DFT results

We ran PET-MAD-S 1.6 (machine-learned potential) on In3GaAlAs5 [R3m] and found that its elastic constant C44 is 26.96 GPa, its Poisson's ratio (Hill average) is 0.285, its Vickers hardness (empirical estimate) is 4.512 GPa, its longitudinal speed of sound in a polycrystal is 4.384 km/s, its transverse speed of sound in a polycrystal is 2.403 km/s and its elastic Debye temperature is 268.6 K.

When Zr2MoAu [P4/mmm] is calculated with AM05, the density of states within about 0.2 eV of the Fermi level is 0.789 states/eV per atom and the mean Fermi velocity is 3.975 10⁵ m/s.

We ran r2SCAN+SOC on tetragonal Mg4AuCu [I422, #97] and found that its density of states within about 0.2 eV of the Fermi level is 0.327 states/eV per atom.

We ran DFT-PBEsol on trigonal BaMg5P4 [P-3m1, #164] and found that its elastic Debye temperature is 392.2 K.

When tetragonal LiAsN2 [I-42d, #122] is calculated with PET-MAD-S 1.6 (machine-learned potential), the lowest optical phonon at the zone centre (negative if imaginary) is 288.2 cm⁻¹.

When HfTiNb8 [Cmmm] (+4.5% biaxial strain in the (010) plane, other dimensions held) is calculated with DFT-r2SCAN (remark: without LO-TO splitting), the highest zone-center phonon frequency is 199 cm-1.

We ran DFT (LDA) on orthorhombic titanium trialuminide (TiAl3) [Pmmm, #47] (remark: without LO-TO splitting) and found that its highest zone-center phonon frequency is 337 cm-1.

We ran DFT-PBEsol on CsRbHOBr [Cm] and found that its bulk modulus is 14 GPa.

We ran DFT-r2SCAN on zircon-type lutetium orthovanadate (ε_[110] = -1%, uniaxial) (remark: without LO-TO splitting) and found that its highest zone-center phonon frequency is 924 cm-1. Measurements on unstrained LuVO4 (I41/amd) find a highest zone-centre phonon of 900 cm⁻¹ (single crystal, polarized micro-Raman spectroscopy).

We ran DFT-PBEsol on tetragonal NaAlGeO4 [I-4, #82] (at the lattice parameters of NaGaGeO4) (remark: without LO-TO splitting) and found that its highest zone-center phonon frequency is 856 cm-1.

We ran vdW-DF-cx on 1T-tantalum diselenide and found that its density of states within about 0.2 eV of the Fermi level is 0.491 states/eV per atom and its mean Fermi velocity is 5.639 10⁵ m/s.

When Ag2CoSnS4 [I-42m] (+1.6% biaxial strain in the (100) plane, other dimensions held) is calculated with DFT-HSE06, the net magnetic moment is 0.00 μB/atom.

We ran DFT-r2SCAN on tetragonal zinc silicate (Zn2SiO4) [I-42m, #121] and found that its lattice constant a is 4.736 Å, its lattice constant c is 7.700 Å, its density is 4.286 g/cm³, its mean distance to the nearest neighbour is 1.730 Å, its shortest distance from Si to its first shell of neighbours is 1.633 Å and its longest distance from Si to its first shell of neighbours is 1.633 Å. Experiment gives Zn2SiO4 (willemite, R-3) a density of 3.9 g/cm³.

We ran SCAN on rock-salt strontia (ε_[001] = +2.25%, uniaxial) and found that its volume is 17.4 Å³/atom. When unstrained SrO (Fm-3m) is measured, the volume is 14.99 Å³/atom (diffraction).

We ran MACE-MPA-0 (machine-learned potential) on orthorhombic TaIr [Cmcm, #63] and found that its bulk modulus is 272 GPa.

We ran DFT-HSE06 on NbNiPt [C2/c] (+4.5% biaxial strain in the (001) plane) and found that its lowest optical phonon at the zone centre (negative if imaginary) is 79.57 cm⁻¹.

When monoclinic Li2Mg2TlGaO6 [C2, #5] is calculated with DFT-PBEsol (remark: without LO-TO splitting), the highest zone-center phonon frequency is 574 cm-1.

When AgY2AsTe2 [I-4m2] is calculated with mBEEF, the mean electron effective mass is 1.29 m_e.

We ran DFT-r2SCAN on monoclinic Al2PSb [C2/m, #12] (at the lattice parameters of Ga2PSb) (remark: without LO-TO splitting) and found that its highest zone-center phonon frequency is 306 cm-1.

When cubic TiV2Ru [F-43m, #216] (at 3 gigapascals) is calculated with PET-MAD-S 1.6 (machine-learned potential), the volume is 13.7 Å³/atom.

When BaSe3 [C2/m] is calculated with mBEEF, the formation energy is -1.10 eV/atom.

We ran MACE-MPA-0+D3(BJ) (machine-learned potential) on hexagonal YHBrI [P63mc, #186] (at 3 gigapascals) (remark: without LO-TO splitting) and found that its highest zone-center phonon frequency is 1038 cm-1.

When orthorhombic zirconium germanate (ZrGeO4) [Cmmm, #65] (+3% biaxial strain parallel to (001)) is calculated with rigid-ion Morse (force field), the energy relative to the unstrained cell is 30.36 meV/atom and the mean in-plane stress, positive in tension is 14.02 GPa.

We ran DFT-HSE06 on ZnCd2Se3 [P3m1] (-1% uniaxial strain along [0001]) and found that its calculated band gap is 1.62 eV. Measurements on unstrained ZnCd2Se3 (alloy, P63mc) find a band gap of 1.99 eV (295 K, photoluminescence).